Computed values

crystal & symmetry & system & measured & functional & remark & magnetic moment per atom [Bohr magnetons per atom] \\
\hline
Fe$_{3}$Co$_{2}$Mn & P4/mmm, no. 123 & - & - & PBE & - & 2.1 \\
LaNiO$_{3}$ & R$\bar{3}$c, no. 167 & - & - & r²SCAN & - & 0.2 \\
CdCl2-type NiCl2 & R-3m & +2% biaxial strain in the (0001) plane, other dimensions held & - & r²SCAN & - & 0.7 \\
MnS2 & Pnnm & -1.5% uniaxial strain along [100] & - & AM05 & - & 0.0 \\
TbN & Fm$\bar{3}$m, no. 225 & +1.6% uniaxial deformation along [111] & unstrained TbN (Fm-3m): saturation moment per atom = 3.15 μB (0 K) & WC & - & 3.1 \\
NiFe & P4mm, no. 99 & P4mm starting geometry & NiFe (alloy, Fm-3m): saturation moment per atom = 1.64 μB (magnetic induction) & PBEsol & - & 1.6 \\
Zr6Mn7Ga8Ge8 & I4/mmm & - & - & PBE & - & 0.0 \\
CoNiCu2 & P4mm & -3.6% biaxial strain in the (001) plane & - & PBEsol & - & 0.5 \\
FeBr$_{3}$ & R$\bar{3}$, no. 148 & - & - & rev-vdW-DF2 & not the ground state & 1.2 \\
Cu$_{2}$CdMnCl$_{6}$ & R3, no. 146 & - & - & PBE & - & 0.5 \\
RuFeAl$_{2}$ & P4/mmm, no. 123 & - & - & PBEsol & doubtful & 0.2 \\
Fe$_{3}$Sn & Pm$\bar{3}$m, no. 221 & - & Fe3Sn (P63/mmc): saturation moment per atom = 1.7 μB (single crystal, 2 K, SQUID magnetometry) & PW91 & - & 1.7 \\